Simulation summary

formula & symmetry & theory & calculated VBM–CBM gap [eV] & experiment \\
\hline
tetragonal AlRh & P4/mmm & DFT (PBEsol) & 0.00 & - \\
orthorhombic FeLaO$_{3}$ & Imma & AM05 & 0.00 & - \\
cubic CdSr$_{2}$TeO$_{6}$ & Fm$\bar{3}$m & r²SCAN+rVV10 & 2.28 & CdSr2TeO6 (P21/c): band gap = 3.8 eV (powder, diffuse reflectance) \\
V2W3CN4 & P3m1 & hybrid DFT (HSE06) & 0.00 & - \\